Calculated properties

## Ag (R-3m), (0001) surface, 14.2 Å film
GGA-PBEsol results
work function: 4.60 eV
lab value: Ag (phase not stated): work function = 4.46 eV (average over surfaces)

## CaF2-type NiSi₂, (111) facet, 12.4 Å film
r2SCAN meta-GGA results
work function: 4.62 eV
lab value: NiSi2 (Fm-3m): work function = 5.03 eV

## orthorhombic WTiSi₄ (F222), (110) facet, 4.0 Å film
optB88-vdW results
work function: 4.32 eV

## TaSi₂, (0001)-oriented film, about 9 Å thick, with As for the outermost Si
GGA-PBEsol results
work function: 4.47 eV

## monoclinic SnVS₄ (C2/m), 2D sheet, 2 layers
PBE+D3(BJ) results
work function: 5.95 eV

## cubic AcH₂ (Fm3̄m), (111) facet, 10.1 Å film
LDA+SOC results
work function: 2.70 eV

## cubic TiAl₂ (Fm3̄m), (111) facet, 7.1 Å film
GGA-PBEsol results
remark: doubtful: the cells may differ in a second way, such as a distortion that only some of them made, so their differences needn't come from the stated change
work function: 3.47 eV

## Heusler Co₂MnSb (Fm3̄m), (110) facet, 6.3 Å film
r2SCAN+rVV10 results
work function: 4.44 eV

## NbSe2, neutral Nb vacancy in a sheet, 36-atom cell
GGA-PBE results
work function: 5.45 eV

## FeSe (P4/nmm), sheet, 3 layers
DFT-LDA results
remark: doubtful
work function: 4.60 eV
lab value: FeSe (P4/nmm): work function = 5.05 eV (on the (001) face, by laser photoemission, on a cleaved crystal)

## Heusler Co₂MnSi, (110) facet, 5.9 Å film
GGA-PBEsol results
work function: 4.86 eV

## α-Rh₂O₃, (0001) facet, 4.7 Å film
revPBE results
work function: 4.96 eV